{"formula": "Ti2CrTe4", "sg": "C2/m, no. 12", "xc": "r2SCAN", "formation energy per atom [eV/atom]": -0.7}
{"formula": "La2Te", "sg": "I4/mmm", "case": "(001) surface", "xc": "PBEsol", "E_surf [J/m²]": 0.8}
{"formula": "Ba2HfO4", "sg": "I4/mmm", "xc": "B3LYP", "calculated band-gap energy [eV]": 5.3}
{"formula": "Ge3Te4", "sg": "R-3m, no. 166", "case": "temperature: 300", "xc": "Boltzmann equation in the hybrid HSE06+D3", "remark": "without scattering by electrons; metallic, and in good metals electrons carry most of the heat; the lattice part leaves out scattering by electrons, so may be too high", "average lattice thermal conductivity at 300 K from the Boltzmann transport equation (HSE06) [W m⁻¹ K⁻¹]": 2.65, "lattice thermal conductivity along the least conductive direction at 300 K (BTE, HSE06) [W m⁻¹ K⁻¹]": 1.37, "max/min LTC anisotropy at 300 K (DFT-HSE06 + BTE)": 2.40}
{"formula": "G-La2Si2O7", "xc": "r2SCAN", "magnetic moment per atom [μ_B/atom]": 0.0}
{"formula": "InSn2S4", "sg": "C2/m", "case": "(20-1) surface", "xc": "r2SCAN+rVV10", "work function [eV]": 5.2}
{"formula": "La2TeI2", "sg": "R-3m, no. 166", "xc": "optB86b-vdW", "atomic volume [A^3/atom]": 38}
{"formula": "YCs3F6", "sg": "I4/mmm, no. 139", "xc": "r2SCAN0", "magnetic moment per atom [μ_B/atom]": 0.0}
{"formula": "B2 ZnMn", "sg": "Pm-3m, no. 221", "xc": "r2SCAN, with independent particles", "film extinction coefficient at 365 nm": 2.60, "film refractive index at 365 nm": 3.49}
{"formula": "Ba2ZnTeO6", "sg": "Fm-3m", "xc": "DD-r2SCANH with spin-orbit coupling", "calculated band-gap energy [eV]": 3.6, "measured": "Ba2ZnTeO6 (12-layer polytype, R-3m): band gap = 3.52 eV (powder, UV-visible absorption)"}
{"formula": "MgZn3O4", "sg": "Cm", "xc": "r2SCAN", "modulus of elasticity in shear [GPa]": 44, "Young's modulus [GPa]": 120}
{"formula": "double perovskite TiNiLa2O6", "xc": "Boltzmann equation in r2SCAN+U", "remark": "without scattering by spins", "lattice thermal conductivity anisotropy κ_max/κ_min at 300 K (r2SCAN+U, BTE)": 1.20, "minimum over directions of the lattice thermal conductivity κ_l at 300 K from Boltzmann transport using r2SCAN with a Hubbard U correction [W m⁻¹ K⁻¹]": 3.75, "average lattice thermal conductivity at 300 K (r2SCAN+U) [W m⁻¹ K⁻¹]": 4.21}
{"formula": "ZnO", "sg": "F-43m", "xc": "HSE06", "atomic volume [A^3/atom]": 12, "measured": "ZnO (P63mc): volume = 11.90 Å³/atom (298 K, diffraction)"}
{"formula": "InScF6", "sg": "R-3, no. 148", "xc": "r2SCAN", "modulus of elasticity in shear [GPa]": 23, "Young's modulus [GPa]": 43}
{"formula": "InAsSe", "sg": "Pnma", "xc": "strained cells' levels (r2SCAN, without spin-orbit coupling)", "deformation potential E_def of the valence band [eV]": 1.5}
{"formula": "AlTb2", "sg": "Pnma, no. 62", "case": "(101) surface plane", "xc": "r2SCAN", "E_surf [J/m²]": 1.2}
{"formula": "Zr4HfN4", "sg": "I4/m, no. 87", "xc": "r2SCAN", "formation energy per atom [eV/atom]": -1.7}
{"formula": "PbCo2Zr2", "sg": "Cmmm, no. 65", "xc": "r2SCAN", "rms group velocity of electrons at the Fermi energy [10⁵ m/s]": 3.28, "plasma frequency along the a axis [eV]": 3.12, "unscreened plasma frequency along b [eV]": 2.06, "c-axis plasma energy ħω_p [eV]": 4.12}
{"formula": "Ho5S7", "sg": "C2/m, no. 12", "case": "(20-3) surface plane", "xc": "r2SCAN", "work function [eV]": 3.9}
{"formula": "V3Zr3N", "sg": "Fd-3m, no. 227", "xc": "r2SCAN, from the optical spectrum", "plasma frequency of the Drude term [eV]": 1.42}
{"formula": "NiGaGe", "sg": "F-43m", "xc": "r2SCAN", "bulk modulus [GPa]": 120}
{"formula": "Mg2CaN2", "sg": "P-3m1, no. 164", "case": "start: r²SCAN", "xc": "GW (G0W0@r2SCAN)", "calculated band-gap energy [eV]": 3.8, "measured": "band gap = 3.2 eV (trigonal P-3m1, powder, 300 K, diffuse reflectance)"}
{"formula": "Bi2OSe2", "sg": "P4/nmm, no. 129", "case": "temperature: 900, bands: hse06, carriers: holes, doping: 19", "xc": "strained cells' levels (r2SCAN, without spin-orbit coupling)", "deformation potential E_def of the valence band [eV]": 2.9}
{"formula": "Bi2Ba3O6", "sg": "I4/mmm, no. 139", "xc": "r2SCAN+rVV10", "formation energy per atom [eV/atom]": -2.2}
{"formula": "cubic Sr2Si", "sg": "Fm-3m, no. 225", "xc": "r2SCAN", "atomic volume [A^3/atom]": 37, "measured": "Sr2Si (Pnma): volume = 33.35 Å³/atom (diffraction)"}
{"formula": "Ti2ScN3", "sg": "Immm, no. 71", "xc": "r2SCAN with the coupling to phonons", "r2SCAN Sommerfeld coefficient [mJ/(mol K²)]": 7.39}
{"formula": "In4PtLi", "sg": "I4/mcm, no. 140", "xc": "r2SCAN", "crystal density [g/cm3]": 8.67, "ΔE vs. competing phases [meV per atom]": 22, "cohesive energy [eV/atom]": 3.23, "N(E_F) [per eV per atom]": 0.35}
{"formula": "Be3Co4V", "sg": "P4/mmm, no. 123", "xc": "r2SCAN+DMFT at 600 K with a fixed double counting", "remark": "with mostly assumed scattering", "paramagnetic DMFT electronic thermal conductivity at 600 K [W m⁻¹ K⁻¹]": 28.9}
{"formula": "Sr2CoO4", "sg": "I4/mmm", "xc": "r2SCAN", "crystal density [g/cm3]": 5.54, "ΔE vs. competing phases [meV per atom]": 18, "cohesive energy [eV/atom]": 5.11, "N(E_F) [per eV per atom]": 0.29}
{"formula": "tetragonal double perovskite WCdSr2O6", "xc": "HSE06", "conduction-band DOS effective mass from HSE06 [m_e]": 4.84, "electron complexity factor (HSE06)": 1.8, "smallest principal electron effective mass (HSE06) [m_e]": 2.49, "m_e* (HSE06, heaviest direction) [m_e]": 3.90, "smallest HSE06-calculated vertical energy difference between the electron band and the next band near the CB edge [eV]": 0.22, "assured electron complexity factor (HSE06)": 1.6}
{"formula": "DySCl", "sg": "P21/c, no. 14", "xc": "r2SCAN+rVV10", "crystal density [g/cm3]": 5.28, "ΔE vs. competing phases [meV per atom]": -1}
{"formula": "Pb2CdI6", "sg": "P-31m", "xc": "HSE06+D3", "calculated E_g^dir [eV]": 3.23, "calculated SOC-corrected band gap [eV]": 2.41, "crystal density [g/cm3]": 6.17, "ΔE vs. competing phases [meV per atom]": 12}